compound	symmetry	case	functional	remark	result	measured
Ni2B	I4/mcm	-	vdW-DF-cx	-	lattice constant a 4.937 Å; lattice constant c 4.229 Å	a = 4.991, c = 4.247 Å (diffraction)
neodymium aluminate perovskite	R-3c	-	RPBE	of the electrons alone, at long wavelengths	refractive index 2.13; birefringence 0.0335	-
L21 Ni2HfAl	-	-	PBEsol	-	energy of formation -0.6 eV/atom	formation enthalpy = -232.8 kJ/mol (high-temperature direct synthesis calorimetry)
PbVO2(SeO3)F	Pbca	-	r2SCAN+D3	-	lattice constant a 8.101 Å; lattice constant b 12.914 Å; lattice constant c 9.783 Å	a = 8.147, b = 13.026, c = 9.812 Å (293 K, diffraction, on the paper's own axes)
cementite (iron carbide)	-	-	r2SCAN	-	volume 10 Å³/atom	volume = 9.69 Å³/atom (240 K, diffraction)
rock salt rubidium fluoride	Fm-3m	-	LAK	-	elastic constant C33 78.5 GPa; elastic constant C44 10.0 GPa; elastic constant C66 10.0 GPa	C44 = 9.3 GPa (NaCl type, single crystal, 298 K)
NdGaO3	Pnma	-	AM05	-	volume 12 Å³/atom	volume = 11.44 Å³/atom (diffraction)
BaV2O5(SeO3)	Pnma	-	revTPSS	-	lattice constant a 14.153 Å; lattice constant b 5.384 Å; lattice constant c 9.041 Å	a = 13.929, b = 5.379, c = 8.985 Å (296 K, diffraction, on the paper's own axes)
Heusler Mn2VGa	Fm-3m	-	PBE	-	spin moment of Mn 1.39 μB	ordered moment = -1.28 μB (for Mn, 295 K, neutron diffraction at room temperature)
Ba3P3O10Cl	Pca21	based on the r2SCAN crystal structure	G0W0 from r2SCAN	-	theoretical least direct gap 8.42 eV	-
K3Ta2AsSe11	Cc	-	r2SCAN0	-	lattice constant a 15.010 Å; lattice constant b 13.192 Å; lattice constant c 10.060 Å; cell angle β 100.08 degrees	-
CrOCl (chromium(III) oxychloride)	Pmmn	-	SCAN	-	bulk modulus 39 GPa	bulk modulus = 29 GPa (orthorhombic FeOCl-type layered ambient phase, single crystal, single-crystal x-ray diffraction in diamond anvil cell)